Computed values

According to DFT-PBEsol, a neutral carbon interstitial (C<sub>i</sub>) in CuIrAl [Pmmm] (24-atom simulation cell) has a N(E) within ~0.4 eV of E<sub>F</sub> of 0.321 states/eV per atom.
According to DFT-PBE, a neutral tantalum vacancy (V<sub>Ta</sub>) in TaTi<sub>3</sub>N<sub>4</sub> [P-3m1] (32-atom simulation cell) has an average outward relaxation of the first-neighbor shell around the defect of 0.045 Å and a greatest distance moved by any host atom of 0.222 Å.
At the PET-OMat-S (machine-learned potential) level, ordered AlP<sub>0.5</sub>Sb<sub>0.5</sub> [Pmm2] shows a bulk elastic modulus of 61 GPa.
Measurements on InSe (layered, R3m) find an electron affinity of 4.45 eV (few layers). According to PBEsol+D3, a sheet of monoclinic InSe [C2/m] (3 layers) has a CBM depth below vacuum of 4.21 eV.
According to DFT-PBE, a neutral lithium vacancy (V<sub>Li</sub>) in LiAuS [Fddd] (24-atom simulation cell) has an average outward relaxation of the first-neighbor shell around the defect of 0.098 Å and a greatest distance moved by any host atom of 0.201 Å.
As measured, bulk Sb2Se3 (orthorhombic, Pnma) has a band gap of 1.2 eV (0 K, approximate). At the PBE+D2 level, a 2D slab of Sb<sub>2</sub>Se<sub>3</sub> [Pnma] (2 monolayers) shows a calculated energy band gap of 0.74 eV.
According to DFT-r2SCAN, a neutral nickel interstitial (Ni<sub>i</sub>) in PdNiSi<sub>2</sub> [P2<sub>1</sub>/m] (32-atom supercell, elemental reference states) (remark: doubtful: it includes the strain energy of another functional's geometry) has a defect formation enthalpy ΔH<sub>f</sub> of -0.15 eV.
According to LAK, TiTaGe<sub>2</sub>Si<sub>2</sub> [F222] has a N(E) within ~0.4 eV of E<sub>F</sub> of 0.278 states/eV per atom.